## monoclinic ZrTiO4 in Pc
WC results
calculated direct band gap: 2.933 eV
measured: ZrTiO4 (alloy, Pbcn): band gap 3.65 eV (diffuse reflectance at room temperature)

## InGaAsBi in R3m
PBEsol results
E_f: -0.07 eV atom⁻¹

## monoclinic NbWS4 in Cm, free-standing 2D crystal, 1-layer-thick film
rev-vdW-DF2 results
cleavage energy: 0.42 J/m2

## orthorhombic Au2S3 in Fdd2, (010) surface plane, film thickness 10.8 Å
PBE+D3 results
calculated band-gap energy: 0.22 eV

## monoclinic LaTaO4 in P21/c, neutral Ta vacancy, 24-atom cell
LAK results
total spin magnetic moment of the cell: 1 Bohr magnetons
highest spin moment of any atom: 0.376 Bohr magnetons

## monoclinic Te8S in C2, (100) surface plane, film thickness 7.4 Å
HSE06@PBE results
ionization potential: 5.07 eV

## rhombohedral Pb2SSe in R-3m, (11-20) surface plane, film thickness 8.5 Å
PBE0@PBE results
ionization potential: 5.35 eV

## trigonal SnGe2 in P3m1, Ge_Sn^{×} center (site 2 of 2), supercell of 24 atoms, under tin-rich conditions
r2SCAN results
ΔE_f: -0.07 eV

## trigonal GaAl2Sb3 in P3m1, (11-20) surface plane, film thickness 8.8 Å
PBE+D3 results
electron affinity (EA): 3.99 eV

## rhombohedral In2TeSe in R3m, free-standing 2D crystal, 3L
PW91 results
directionally averaged hole effective mass (harmonic mean): 1.610 m0

## MnFeNi4Pt2 in I4/mmm
PBEsol results
atomic volume: 12.1 Å3/atom

## CaMg2Sb2 in P-3m1, (0001) surface, 7.5 Å film
HSE06@PBE results
calculated direct band gap: 2.280 eV